First-principles data

Crystal	Symmetry	System	Theory	Remark	Result	expt.
3R-molybdenum(IV) sulfide	-	pressure: 1.5 GPa	PBE+D3(BJ)	-	volume 17 Å³/atom	MoS2 (R3m) at ambient pressure: volume 17.73 Å³/atom (diffraction)
trigonal AlCu₂InO₄	P3̄m1	fixed ScCu₂InO₄ cell	PBE	-	elastic constant C33 293.4 GPa; elastic constant C44 30.08 GPa; Poisson's ratio (Hill average) 0.335; longitudinal speed of sound in a polycrystal 5.119 km/s; transverse speed of sound in a polycrystal 2.551 km/s; elastic Debye temperature 356.9 K	-
monoclinic MnVO₂S₂	Pm	pressure: 12 GPa	PBEsol	-	lattice constant a 4.953 Å; lattice constant b 2.884 Å; lattice constant c 4.868 Å; density 4.824 g/cm³; mean distance to the nearest neighbour 1.946 Å; shortest distance from O to its first shell of neighbours 1.764 Å	-
tetragonal scandium orthoniobate	P4̄m2	pressure: 5 GPa	PBE	-	calculated band gap 1.9 eV	ScNbO4 (P2/c): optical gap 4.8 eV (from a fit with excitons, not a Tauc plot, at room temperature, by diffuse reflectance, on a powder)
TiSi2C3	P3m1	-	PET-OMat-S (machine-learned potential)	-	volume 11 Å³/atom	-
orthorhombic hafnium titanate	Pmc2₁	-	HSE06	-	calculated band gap 4.3 eV	HfTiO4 (orthorhombic, Pbcn): optical gap 3.42 eV (film, annealed, indirect allowed transition, XPS Hf:Ti 0.38:0.62, optical absorption)
tetragonal W₃MoO₁₂	P4mm	(001)-plane biaxial strain: -0.8%	PBE	doubtful	energy relative to the unstrained cell 2.432 meV/atom	-
trigonal Ge₇Si	P3m1	(0001)-plane biaxial strain: +2%	PBEsol	-	energy relative to the unstrained cell 8.889 meV/atom; mean in-plane stress, positive in tension 3.001 GPa	-
CuPt-ordered In2PAs	R3m	-	PET-OMat-S (machine-learned potential)	-	bulk modulus 53 GPa	-
NaCa4AsO3	P-6m2	-	PBE	-	formation energy -1.9 eV/atom	-
θ-tantalum mononitride	P6̄m2	-	r2SCAN+rVV10	-	volume 11 Å³/atom	volume 10.78 Å³/atom (diffraction)
cubic In₂Sn	Fm3̄m	-	PBEsol	-	volume 30 Å³/atom	-
orthorhombic Na₂PtO₂	Immm	+1.5% strain along the [001] axis, no transverse cell relaxation	PBE	-	lowest optical phonon at the zone centre (negative if imaginary) 113.2 cm⁻¹; mean electronic relative permittivity 4.427; long-wavelength refractive index (mean over directions) 2.104	-
cubic trisilicon tetranitride	-	(001)-plane biaxial strain: +1.2%	GFN1-xTB (tight binding)	-	calculated band gap 4.3 eV	unstrained Si3N4 (γ, spinel, Fd-3m): band gap 5.05 eV
rhombohedral BiSb₃S₂Te₄	R3m	(001)-plane biaxial strain: +2.4%, cell clamped out of plane	RPBE+D3(BJ)	doubtful: the gap is so narrow that the bands may be crossed or inverted	calculated band gap 0.1 eV	-
trigonal K₆Na₈Mn₂O₉	P3̄	-	PBE+U	-	volume 18 Å³/atom	-
cubic K₂NaAsCl₆	Fm3̄m	pressure: 4 GPa	PBE	-	mean electron effective mass 0.51 m_e	-
GeSnTe4	-	sheet	PBEsol	doubtful	density of states within about 0.2 eV of the Fermi level 0.557 states/eV per atom	-
GaAs	P63/mmc	at 12 GPa	PBE	-	density of states at the Fermi level 0.372 states/eV per atom	-
hexagonal gadolinium(III) oxide	-	-	HSEsol	-	net magnetic moment 2.8 μB/atom	-
orthorhombic Tl2201	Cmce	(001)-plane biaxial strain: -2.4%	PET-MAD-S 1.6 (machine-learned potential)	-	volume 16 Å³/atom	unstrained Tl2Ba2CuO6 (Cmce): volume 15.87 Å³/atom (diffraction)
hexagonal B₂NP	P6̄m2	-	PBE+D3(BJ)	-	volume 13 Å³/atom	-
corundum-type vanadium trioxide	-	ISPIN = 1	PBE+U	doubtful	density of states within about 0.4 eV of the Fermi level 0.957 states/eV per atom	-
trigonal Mo₂S₃Se	P3m1	+1% strain along the [112̄0] axis, no transverse cell relaxation	HSE06@PBE	-	calculated band gap 1.2 eV	Mo2S3Se (alloy, P63/mmc): optical gap 1.79 eV (1 layer, photoluminescence)
ilmenite LN	-	(0001)-plane biaxial strain: +2.4%, cell clamped out of plane	r2SCAN+D3(BJ)	-	calculated band gap 4.3 eV	unstrained LiNbO3 (ferroelectric, R3c): optical gap 3.78 eV (direct, optical absorption)
rhombohedral LaYAlScO₆	R3	-	MACE-MPA-0 (machine-learned potential)	without LO-TO splitting	highest zone-center phonon frequency 577 cm-1	-
L12 La₃In	Pm3̄m	-	MACE-MPA-0 (machine-learned potential)	-	volume 33 Å³/atom	volume 32.88 Å³/atom (diffraction)
orthorhombic Fe₃Co₂Pt	Imma	(001)-plane biaxial strain: -0.5%	PBE	-	volume 12 Å³/atom	-
antiperovskite Fe₃GaN	-	ISPIN = 1	r²SCAN	doubtful: the average over energy may be far from the value at the Fermi level itself, and can even change the other way	density of states within about 0.4 eV of the Fermi level 0.977 states/eV per atom	-
tetragonal CaVS₃	P4mm	↑↓↑↓ spin stacking of (001) planes	PBE	-	largest spin moment on one atom 1.000 μB	-
tetragonal PbCu₂O₂	I4₁/amd	-	MACE-MPA-0 (machine-learned potential)	-	lowest optical phonon at the zone centre (negative if imaginary) -166.8 cm⁻¹	-
monoclinic InGa₃Se₄	Cm	-	r2SCAN+D3(BJ)	-	hole mass (harmonic mean over directions) 0.283 m_e	-